Measurements on CdO (rocksalt, Fm-3m) find a highest zone-centre phonon of 262 cm⁻¹ (infrared measurements).
Q: What does GGA-PBEsol give for wurtzite CdO (remark: without LO-TO splitting)?
A: The highest phonon wavenumber at q = 0 (without LO–TO splitting) is 432 cm^-1.

Task: estimate the PET-OMat-S (machine-learned potential) result for Pt2Mo3W3 (P-4m2) (+1.2% biaxial strain parallel to (001)).
Answer: volume 15.8 Å³/atom

Q: What does mBEEF give for Sb8SeS5 (C2/m) (cell parameters taken from Bi8SeS5)?
A: The calculated Eg is 0.00 eV.

Q: What does GGA-PBEsol give for AuAg3Ti3 (Cmmm) ((010) in-plane biaxial strain of -2.4%, no out-of-plane cell relaxation)?
A: The magnetic moment is 0.07 Bohr magnetons per atom.

Task: estimate the r2SCAN+D4+SOC result for SiCl2F3I (Cmce) (2 GPa).
Answer: hole conductivity effective mass (directional harmonic mean) 1.160 m_e

Task: estimate the r²SCAN result for MnGa2 (P4/mmm).
Answer: volume 16.3 Å³/atom

Task: estimate the rev-vdW-DF2 result for TaHfC2 (R-3m) (-2% biaxial strain parallel to (10-10)).
Answer: DOS near EF (about ±0.2 eV) 0.261 states/eV per atom, average Fermi velocity 7.639 10⁵ m/s, strain-induced change in total energy 19.25 meV atom⁻¹ and mean in-plane stress σ∥ (positive = tensile) -13.85 GPa

Q: What does vdW-DF-cx give for GaNa3Te4 (I-42m) (remark: doubtful: it includes the strain energy of another functional's geometry)?
A: The heat of formation is -0.39 eV per atom.

As measured, Al2Ca3O6 (cubic, Pa-3) has a refractive index of 1.71 (at 589 nm, light microscopy).
Q: What does HSE06+BSE give for Al2Ca3O6 (I4/mmm)?
A: The Eb (lowest direct exciton) is 0.913 eV and the BSE refractive index at 589 nm is 1.873.

Q: What does HSE give for ZnNi8 (I4/mmm)?
A: The calculated Eg is 0.00 eV.

Q: What does HSE give for SnZn8 (I4/mmm)?
A: The DOS near EF (about ±0.2 eV) is 0.258 states/eV per atom.

Q: What does WC give for HgPb2S2Te (Cm)?
A: The heat of formation is -0.44 eV per atom.

Task: estimate the r²SCAN result for Zn5Ag (Cmmm) ((001) in-plane biaxial strain of +2.4%, no out-of-plane cell relaxation).
Answer: avg. NN distance rNN 2.732 Å, distance from zinc to the closest atom in its first coordination shell 2.718 Å and distance from zinc to the furthest atom in its first coordination sphere 2.873 Å

Q: What does r²SCAN give for ZnAg2SiS2Se2 (C2)?
A: The calculated density is 4.948 g/cm3, the avg. NN distance rNN is 2.302 Å, the cell length a is 13.38 Å, the unit-cell edge length b is 5.375 Å, the cell length c is 5.409 Å and the angle between the a and c axes of the conventional cell is 113.5 degrees.

Task: estimate the PET-OMat-S (machine-learned potential) result for Y2SrS3 (Immm).
Answer: K0 75 GPa

Q: What does GGA-PBEsol give for C13H11Br2N2Sb (Cm) (+2% biaxial strain parallel to (001)) (remark: doubtful)?
A: The CBM effective mass is 3.46 m_e.